PET-MAD-S 1.6 (machine-learned potential) predicts that Nb4Ir3Pt (P2/m) (under an applied pressure of 7.5 GPa) has a V/N of 15.5 A^3/atom.
CHGNet 0.3.0 (machine-learned potential) predicts that MgVF6 (P4/mmm) (ordered P4/mmm structure with 67% unlike-atom pairs) has a V/N of 14.8 A^3/atom.
DFT-r2SCAN predicts that caesium tellurate (I4/mmm) has a V/N of 18.2 A^3/atom.
PET-MAD-S 1.6+D3(BJ) (machine-learned potential) predicts that C8H2Cl4O4 (C2/m) (at 4.5 GPa) has a V/N of 11.9 A^3/atom.
DFT-PBEsol gives InGa2B3As6 (P3m1) a V/N of 18.7 A^3/atom.
DFT-r2SCAN predicts that BeCd5S4Te2 (P3m1) has a V/N of 26.5 A^3/atom.
Experimentally, unstrained Mn4N (Pm-3m) has a volume of 11.57 Å³/atom (diffraction). DFT-r2SCAN gives tetramanganese nitride (Pm-3m) (uniaxial [111] strain of -1.6%) (remark: doubtful) a V/N of 12.5 A^3/atom.
In the lab, C28H24N2O4S4 (P-1) shows a volume of 10.78 Å³/atom (296 K, diffraction). r²SCAN+rVV10 predicts that C28H24N2O4S4 (P-1) has a V/N of 10.0 A^3/atom.
HSE12s+SOC gives Y3Ru2Sn (P4/mmm) a V/N of 21.6 A^3/atom.
PET-OMat-S (machine-learned potential) gives Al4Fe2IrRh (P4/mmm) a V/N of 12.7 A^3/atom.
vdW-DF-cx predicts that BaCuSi2 (Cmcm) has a V/N of 21.0 A^3/atom.
PET-OMat-S (machine-learned potential) gives W2Mo8AlNi (P-1) a V/N of 15.4 A^3/atom.
rev-vdW-DF2 gives SnSi2C3 (P3m1) a V/N of 12.9 A^3/atom.
Experiment gives unstrained Na4HgP2 (R-3m) a volume of 26.32 Å³/atom (diffraction). DFT-PBEsol predicts that Na4HgP2 (R-3m) (uniaxial [0001] strain of -0.75%) has a V/N of 25.7 A^3/atom.
DFT-PBEsol predicts that In2ZrC (P6_3/mmc) has a V/N of 18.2 A^3/atom.
SevenNet-0+D3(BJ) (machine-learned potential) gives BaCa4Bi2O2 (Pmm2) a V/N of 26.2 A^3/atom.
DFT-HSE06 predicts that CaIn2Bi (P4/mmm) has a V/N of 28.3 A^3/atom.
Measurements on BaSnO3 (Pm-3m) at ambient pressure find a volume of 13.87 Å³/atom (diffraction). DFT-PBEsol gives barium metastannate (R-3) (under an applied pressure of 10 GPa) a V/N of 14.7 A^3/atom.
HSE06+D3 predicts that NS3F (Pc) has a V/N of 21.1 A^3/atom.
DFT-HSE06 predicts that BaSr2Ca3 (P4/mmm) ((100) plane strained biaxially by +2%) has a V/N of 52.4 A^3/atom.
DFT-r2SCAN gives CsTiSe2 (C2/c) a V/N of 36.0 A^3/atom.
DFT-PBEsol predicts that AlGaTe2 (P4/nmm) has a V/N of 24.3 A^3/atom.
DFT-r2SCAN gives Ga2SbAs (Cmmm) a V/N of 27.2 A^3/atom.
rVV10 gives WHf2Se3Te3 (Cm) (under an applied pressure of 4 GPa) a V/N of 24.4 A^3/atom.